Calculated properties

1. rhombohedral PbMn3B4O12 (space group R32): r²SCAN+U calculated band gap with spin-orbit coupling 0.00 eV
2. cubic OsZr6Cl15 (space group Im-3m): r²SCAN+rVV10 calculated band gap with spin-orbit coupling 0.00 eV
3. Mn4Sb3Te (space group P-6m2): r²SCAN calculated band gap with spin-orbit coupling 0.00 eV
4. SrPtAl (space group Pbcm): r²SCAN calculated band gap with spin-orbit coupling 0.00 eV
5. trigonal PtPdLa2Sb2 (space group P3m1): r²SCAN+rVV10 calculated band gap with spin-orbit coupling 0.00 eV
6. Ba4CaSb3O12 (space group Im-3m): r²SCAN calculated band gap with spin-orbit coupling 0.00 eV
7. tetragonal Rh2HfSc (space group P4/mmm): r²SCAN calculated band gap with spin-orbit coupling 0.00 eV
8. cubic W4TaHf (space group F-43m): r²SCAN calculated band gap with spin-orbit coupling 0.00 eV
9. monoclinic Fe4Sb3 (space group C2/m): r²SCAN calculated band gap with spin-orbit coupling 0.00 eV
10. rhombohedral U3LaRb4Te8 (space group R-3m): r²SCAN+rVV10 calculated band gap with spin-orbit coupling 0.00 eV
11. FeNp2N3 (space group Immm): r²SCAN calculated band gap with spin-orbit coupling 0.00 eV
12. tetragonal Zn3Au4Pd (space group I4/mmm): r²SCAN calculated band gap with spin-orbit coupling 0.00 eV
13. rhombohedral Au4Mg2ScY (space group R-3m): r²SCAN calculated band gap with spin-orbit coupling 0.00 eV
14. tetragonal LaTlO (space group P4/nmm): HSE06 calculated band gap with spin-orbit coupling 0.00 eV
15. orthorhombic Ni5SrSb3 (space group Cmcm): r²SCAN calculated band gap with spin-orbit coupling 0.00 eV
16. orthorhombic CrTaGe (space group Pnma): r²SCAN calculated band gap with spin-orbit coupling 0.00 eV
17. trigonal Zn3Ni4Ta2 (space group P-3m1): r²SCAN calculated band gap with spin-orbit coupling 0.00 eV
18. Y4C2TeS (space group P-6m2): r²SCAN calculated band gap with spin-orbit coupling 0.00 eV
19. tetragonal Ga2PtIrFe2Ti2 (space group P-4m2): r²SCAN calculated band gap with spin-orbit coupling 0.00 eV
20. Ca2AgAu4Sn3 (space group P-4m2): r²SCAN calculated band gap with spin-orbit coupling 0.00 eV
21. LaNiIr2 (space group R-3m): r²SCAN calculated band gap with spin-orbit coupling 0.00 eV
22. monoclinic PtBa2As2 (space group C2/m): HSE06 calculated band gap with spin-orbit coupling 0.00 eV
23. monoclinic Pa3Cs2O8 (space group C2/m): r²SCAN calculated band gap with spin-orbit coupling 0.00 eV
24. hexagonal Zr4InN3 (space group P63/mmc): HSE06 calculated band gap with spin-orbit coupling 0.00 eV
25. cubic AgTlCs2Cl6: r²SCAN+rVV10 calculated band gap with spin-orbit coupling 0.00 eV; vs lab value: band gap 2.0 eV
26. tetragonal Ru5TaY2Si2 (space group P4/mbm): r²SCAN calculated band gap with spin-orbit coupling 0.00 eV
27. tetragonal Bi2Nb (space group I4/mcm): r²SCAN+rVV10 calculated band gap with spin-orbit coupling 0.00 eV
28. tetragonal NiTaGe (space group P4/nmm): r²SCAN calculated band gap with spin-orbit coupling 0.00 eV
29. monoclinic BiSnInAu2 (space group C2/m): HSE06 calculated band gap with spin-orbit coupling 0.00 eV
30. monoclinic Pt2LaSb2 (space group P21/m): r²SCAN calculated band gap with spin-orbit coupling 0.00 eV
31. orthorhombic Pt3Rh3Nb2 (space group Pmmm): r²SCAN calculated band gap with spin-orbit coupling 0.00 eV
32. SrRhPdSn2 (space group P4/nmm): r²SCAN calculated band gap with spin-orbit coupling 0.00 eV